| Formula | Space group | Functional | Theoretical band gap [eV] | observed |
|---|---|---|---|---|
| C8H10Cl2MnN4O2 | No. 15 | HSE06 | 2.84 | - |
| Ba3LaInW2O12 | No. 160 | r2SCAN | 3.40 | - |
| C18H14ClNO2 | No. 4 | HSE06 | 3.86 | - |
| calcite-type gallium borate | No. 167 | GW (G₀W₀@r2SCAN) | 7.27 | - |
| GdRuIrGe2 | No. 119 | HSE06 | 0.00 | - |
| Li3V2O2(PO4)2 | No. 2 | HSE06 | 1.98 | - |
| Na4Sr3As4 | No. 71 | HSE06 | 0.41 | - |
| TiW2Te2Se4 | No. 156 | HSE06 | 0.00 | - |
| BiInS3 | No. 11 | GW (G₀W₀@r2SCAN) | 2.07 | BiInS3 (Pnma): band gap 1.3 eV (film, 500 nm, optical absorption) |
| Cs2AgAuBr2Cl4 | No. 139 | HSE06 | 0.99 | - |
| RaBe2P2 | No. 139 | HSE06 | 0.98 | - |
| CaPb2UO6 | P21/c | r2SCAN | 1.91 | - |